Calculated properties

* TiVO4 (space group I-4m2): DFT (LDA) volume 10.6 Å3/atom
* bcc Cs: DFT-PBEsol electronic DOS in a window of about ±0.2 eV centered on the Fermi energy 1.282 states/eV per atom, average electron speed at the Fermi level 5.312 10⁵ m/s
* 2H-PbI2: PBE0 computed band gap 3.50 eV; vs experiment: band gap = 2.3 eV (hexagonal, 300 K, direct)
* VTaSe4 (space group P-6m2), -0.8% (0001) biaxial strain: PBE+D3(BJ) strain perpendicular to the (0001) plane 0.396 %
* ordered Sn0.125Ge0.625Si0.25 (space group P3m1), P3m1 site ordering, fraction of unlike pairs = 10%: SCAN total energy with respect to the P3m1 configuration with 20% unlike-atom pairs 0.275 meV/atom
* tiemannite (HgSe), using the CdSe cell parameters: PBEsol+D3(BJ) VRH shear modulus G 12.32 GPa, modulus of elasticity (Hill average) 35.08 GPa, elastic constant C44 19.97 GPa, S-wave velocity of the polycrystalline material 1.198 km s⁻¹, Debye characteristic temperature from elastic data 134.9 K; vs experiment: unstrained HgSe (F-43m): shear modulus = 14.8 GPa (isotropic average of measured elastic constants), C44 = 22.7 GPa (ultrasonic wave velocities), Debye temperature = 151 K (from elastic constants, 10 MHz pulse-echo elastic constants)
* tetragonal WSi2, -1.5% (001) biaxial strain: PET-OMat-S (machine-learned potential) volume 13.4 Å3/atom; vs experiment: unstrained WSi2 (I4/mmm): volume = 13.48 Å³/atom (diffraction)
* Cs2LiLaBr6 (space group Fm-3m), on the lattice of Cs2LiLaCl6: DFT-PBEsol computed minimum direct band gap 4.007 eV
* AlSi2TaO8 (space group I-4m2): revTPSS (remark: doubtful: it includes the strain energy of another functional's geometry) enthalpy of formation -2.75 eV/atom
* GaB2As3 (space group Imm2), +0.5% (001) biaxial strain: revPBE CBM effective mass 0.29 m_e
* InGaAlN3 (space group P3m1): DFT-PBE (remark: doubtful) direction-averaged hole mass mh (harmonic mean) 0.366 m_e
* HfZr2TiSe8 (space group P-4m2): SevenNet-0 (machine-learned potential) (remark: without LO-TO splitting) highest Γ-point phonon frequency 191 cm^-1
* ordered Ta0.5Nb0.5C (space group C2/m), C2/m-type ordering: TPSS (remark: doubtful: it includes the strain energy of another functional's geometry) energy per atom referenced to the Cm atomic arrangement 0.676 meV/atom
* GaInO3 (space group R3c): AM05 CBM effective mass 0.17 m_e
* WCu (space group P4/mmm), -2% (001) biaxial strain: DFT (r2SCAN) electronic DOS in a window of about ±0.2 eV centered on the Fermi energy 0.671 states/eV per atom, average electron speed at the Fermi level 5.568 10⁵ m/s
* ordered In0.25Al0.75P (space group R3m): TPSS (remark: doubtful: it includes the strain energy of another functional's geometry) enthalpy of formation -0.51 eV/atom
* B4 MgS: PET-MAD-S 1.6 (machine-learned potential) elastic constant C44 18.00 GPa, polycrystalline Poisson's ratio ν (Hill average) 0.347, longitudinal wave velocity of the polycrystalline aggregate 6.385 km s⁻¹, S-wave velocity of the polycrystalline material 3.092 km s⁻¹, Debye characteristic temperature from elastic data 365.3 K
* WMoAl10 (space group P312), +2% uniaxial strain along [11-20]: DFT-PBEsol electronic DOS in a window of about ±0.4 eV centered on the Fermi energy 0.197 states/eV per atom, E_strain 3.856 meV/atom, applied uniaxial stress (σ > 0 for tension) 4.142 GPa
* IrPt2NiSi4 (space group Pm), P = 4 GPa: DFT-PBEsol computed band gap 0.00 eV
* ordered Ge0.25Si0.75O2 (space group P2/m): DFT (LDA) volume 8.1 Å3/atom
* Sc2InGaO6 (space group R-3), R-3 site ordering, fraction of unlike pairs = 0%: DFT (LDA) energy per atom referenced to the R3 atomic arrangement 8.554 meV/atom
* ScAlP2 (space group P3m1): PET-OMat-S (machine-learned potential) volume 23.5 Å3/atom
* ordered SnS1.75Se0.25 (space group Pm): SevenNet-l3i5+D3(BJ) (machine-learned potential) VRH shear modulus G 17.81 GPa, modulus of elasticity (Hill average) 45.35 GPa, polycrystalline Poisson's ratio ν (Hill average) 0.273
* Ce2GaSb4As (space group I4mm): PET-OMat-S (machine-learned potential) (remark: without LO-TO splitting) highest Γ-point phonon frequency 151 cm^-1
* WMoS4 (space group P-6m2): GW (G0W0@PBE) computed band gap 1.26 eV; vs experiment: WMoS4 (alloy, P63/mmc): band gap = 1.4 eV (photoluminescence at ambient conditions)
* YAlSe3 (space group R3c): DFT-PBE mass per unit volume 4.744 g/cm3, mean nearest-neighbor separation 2.613 Å, cell length a 6.913 Å, c 17.90 Å, mean bond length between the Y site and its 6 nearest neighbours 2.857 Å
* YSc2AlN4 (space group I-4m2), (001) plane strained biaxially by +1.5%, remaining dimensions unchanged: DFT-PBEsol direction-averaged hole mass mh (harmonic mean) 0.381 m_e, E_strain 6.903 meV/atom, average of the two in-plane principal stresses (tension taken as positive) 6.394 GPa
* In4TeSeS2 (space group P3m1): PBE+D3 (remark: doubtful: it includes the strain energy of another functional's geometry) enthalpy of formation -0.52 eV/atom
* Pb3CdS4 (space group Pmmm): RPBE computed minimum direct band gap 0.379 eV
* WS3 (space group P-42_1m): DFT (LDA) (remark: doubtful: it relaxed to a cell whose proportions differ from the given one's by over 8%) volume 28.0 Å3/atom
* BaTi2SnO6 (space group P4/mmm): hybrid DFT (HSE06) computed band gap 2.45 eV
* InNaO (space group P4/mmm): DFT-PBEsol mass per unit volume 5.135 g/cm3, mean nearest-neighbor separation 2.270 Å, cell length a 3.346 Å, c 4.444 Å, mean bond length between the Na site and its 2 nearest neighbours 2.366 Å